Calculated properties

| Formula | Symmetry | System | Theory | Remark | Maximum local spin moment [Bohr magnetons] | measured |
|---|---|---|---|---|---|---|
| V2SiO5 | I41/amd | - | r2SCAN+D3(BJ)-ATM | - | 1.672 | - |
| beta-BiFeO3 | Pnma | - | r2SCAN+rVV10 | not the ground state | 4.071 | BiFeO3 (R3c): ordered moment = 3.9 μB (for Fe, give or take 0.2, including the spin that spreads onto neighbouring oxygen, at 5 K, by inelastic neutron scattering, on a single crystal) |
| Mn2ZrWO8 | Cmmm | - | HSE06 | not the ground state | 3.535 | - |
| YSeO3F | P21/c | P substituting for O (3-fold site), 1 in 12 | HISS | doubtful: the result may have an error that comes from the set-up or the analysis | 0.425 | - |
| GdOCl | P4/nmm | (100) surface, 3.9 Å film | HSE06 | - | 6.846 | - |
| Fe6Co5Ni | - | (10-10) surface slab, about 10 Å thick ({211} on the underlying cubic axes), with Mo for the outermost Fe | PBEsol | - | 2.808 | - |
| DyVO4 | I41/amd | - | PBE0 | - | 4.940 | ordered moment = 9 μB (for Dy, 1.85 K) |
| CaMnCl6 | C2 | - | rVV10 | - | 2.791 | - |